Calculated properties

| Formula | Symmetry | System | Functional | Remark | Static dielectric constant | lab value |
|---|---|---|---|---|---|---|
| rock-salt potassium bromide | Fm-3m, no. 225 | - | DFT-PBEsol | - | 5.3 | static permittivity = 4.78 (bulk) |
| chalcopyrite magnesium silicon nitride | - | - | DFT-PBEsol | - | 9.0 | MgSiN2 (Pna21): static permittivity = 9.5 (powder) |
| B1 thallium(I) chloride | - | +2% biaxial strain parallel to (110) | GAM | - | 22.5 | unstrained TlCl (Pm-3m): static permittivity = 31.9 (table mostly at 300 K) |
| ScBiSe3 | P21/m, no. 11 | - | DFT-r2SCAN | - | 32.5 | - |
| KBa2O6Br | Fm-3m | - | DFT-PBEsol | - | 17.1 | - |
| SnC2N4 | Pn-3m | - | DFT-PBEsol | - | 5.0 | - |
| HgGeTeO6 | P312 | - | DFT-PBEsol | doubtful | 13.3 | - |
| UCdO4 | R-3m, no. 166 | +4.5% biaxial strain in (0001), no Poisson relaxation | DFT-r2SCAN | - | 31.2 | - |
| half-Heusler ZrPdPb | F-43m | - | DFT-PBEsol | doubtful | 26.2 | - |
| NaAg2InCl6 | R3, no. 146 | - | DFT-PBEsol | - | 8.9 | - |
| Ca3GeO5 | P-43m | - | DFT-PBEsol | - | 12.0 | - |
| Na3InCl6 | R-3, no. 148 | - | DFT-PBEsol | - | 6.8 | - |